Calculated properties

HgZn2SeTe2 (space group I-4m2) by Stillinger-Weber (force field) (remark: without LO-TO splitting) => highest optical phonon frequency at Γ 304 cm-1
orthorhombic LaNaSi4 (space group Pmmm, #47) by PET-OMat-S (machine-learned potential) (remark: without LO-TO splitting) => highest optical phonon frequency at Γ 447 cm-1
Li4WO4 (space group I4/m) by PET-OMat-S (machine-learned potential) (remark: without LO-TO splitting) => highest optical phonon frequency at Γ 716 cm-1
rocksalt InN by PBEsol (remark: without LO-TO splitting) => highest optical phonon frequency at Γ 277 cm-1 [experiment: InN (F-43m): highest zone-centre phonon = 457 cm⁻¹ (film, Raman scattering)]
monoclinic C5Si7 (space group Cm, #8) by GFN1-xTB (tight binding) (remark: without LO-TO splitting) => highest optical phonon frequency at Γ 1458 cm-1
rhombohedral Co4GeSi3 (space group R3, #146), +1.5% uniaxial strain along [0001], other dimensions held by GFN1-xTB (tight binding) (remark: without LO-TO splitting) => highest optical phonon frequency at Γ 400 cm-1
tetragonal Ba4O12SnZr3 (space group P4/mmm, #123), -2% biaxial strain in the (001) plane by rigid-ion Morse (force field) (remark: without LO-TO splitting) => highest optical phonon frequency at Γ 949 cm-1
monoclinic Al3As2In3P4 (space group Cm, #8) by PET-OMat-S+D3(BJ) (machine-learned potential) (remark: without LO-TO splitting) => highest optical phonon frequency at Γ 435 cm-1